Computed values

At the DFT-PBE level, wurtzite CdO (P63mc) ((11-20) plane strained biaxially by +3%, remaining dimensions unchanged) (remark: without LO-TO splitting) shows a top zone-centre optical mode of 398 cm⁻¹. In experiments on unstrained CdO (rocksalt, Fm-3m), the highest zone-centre phonon is 262 cm⁻¹ (infrared measurements).
At the PBE0 level, ordered W0.5Mo0.5SeTe (P3m1) (+1.5% equibiaxial strain in (0001)) shows a calculated smallest direct gap of 2.250 eV.
At the PET-OMAD-S (machine-learned potential) level, WTiO5 (Pmn21) shows a Debye temperature Θ_D from the average sound velocity of 426.6 K.
According to DFT-PBEsol, Hf3Sr2BaO9 (P-3m1) has a formation enthalpy of -3.4 eV/atom.
According to DFT-PBE, GeSi2O6 (C222) (-2.4% biaxial strain in the (001) plane) has a cell volume per atom of 15 A^3/atom.
According to DFT-PBEsol, SnNiAg2 (P4/nmm) has a DOS near E_F (about ±0.2 eV) of 0.441 states/eV per atom.
At the MACE-MPA-0 (machine-learned potential) level, Al3Mn6TaAs3 (P-6m2) (-2.4% equibiaxial strain in (0001)) shows a strain energy of 9.695 meV atom⁻¹ and an average in-plane stress (σ_xx + σ_yy)/2 (tensile > 0) of -4.933 GPa.
At the DFT-PBEsol level, 4H-SiC (-1% uniaxial deformation along [0001]) (remark: without LO-TO splitting) shows a top zone-centre optical mode of 924 cm⁻¹. In the lab, unstrained SiC (3C (zinc blende), F-43m) shows a highest zone-centre phonon of 797.5 cm⁻¹ (292 K, FTIR reflectance).
According to DFT-PBEsol, TiK2Cl6 (P21/c) (in the K2SnCl6 lattice) (remark: doubtful) has a direction-averaged hole mass m_h (harmonic mean) of 4.533 m₀.
At the DFT-PBEsol level, InAl2Sb3 (P3m1) (at 1.5 GPa) shows a lowest optical-branch frequency at the BZ center (negative for an imaginary mode) of 32.16 cm⁻¹.
According to DFT-PBEsol, Pb3Na (P4/mmm) has a density of 9.397 g cm⁻³ and an average Na-site bond length (12 nearest neighbors) of 3.429 Å.
At the DFT-PBEsol level, Ni4MgS6 (R-3) shows a DOS near E_F (about ±0.4 eV) of 0.587 states/eV per atom, a Hill-averaged shear modulus G_H of 37.38 GPa, a Hill-averaged Young's modulus of 101.9 GPa, an elastic stiffness constant C11 of 171.7 GPa, an elastic stiffness constant C12 of 93.20 GPa and an elastic stiffness constant C13 of 99.61 GPa.
According to PBE+D3(BJ), SnZrHfS6 (P3m1) (+2% equibiaxial strain in (0001)) has a cell volume per atom of 23 A^3/atom.
According to DFT-PBE, ordered PbZr0.5Ti0.5O3 (Pmm2) (-2.25% equibiaxial strain in (100)) has an a-axis length of 4.139 Å, a b lattice parameter of 5.646 Å, a unit cell dimension c of 5.809 Å, a density of 7.945 g cm⁻³, an average nearest-neighbour interatomic distance of 2.059 Å and a shortest Pb–X distance (X in the first shell) of 2.380 Å.
At the PBE+D3(BJ) level, ordered H2Mg0.5Cd0.5O2 (C2/m) shows a lowest optical-branch frequency at the BZ center (negative for an imaginary mode) of 109.4 cm⁻¹, an orientationally averaged electronic relative permittivity ε_r,∞ of 3.110 and a zero-frequency electronic refractive index (directional average) of 1.764.
According to DFT-PBE, Ni2Fe (Cmmm) (-1.5% equibiaxial strain in (100)) has an a-axis length of 3.597 Å, a b lattice parameter of 10.51 Å, a unit cell dimension c of 3.504 Å, a density of 8.687 g cm⁻³, an average nearest-neighbour interatomic distance of 2.472 Å and a shortest Fe–X distance (X in the first shell) of 2.468 Å. In experiments on unstrained Ni2Fe (awaruite, Pm-3m), the density is 8.1 g/cm³ (natural mineral, specific gravity, minor Co, S and SiO2).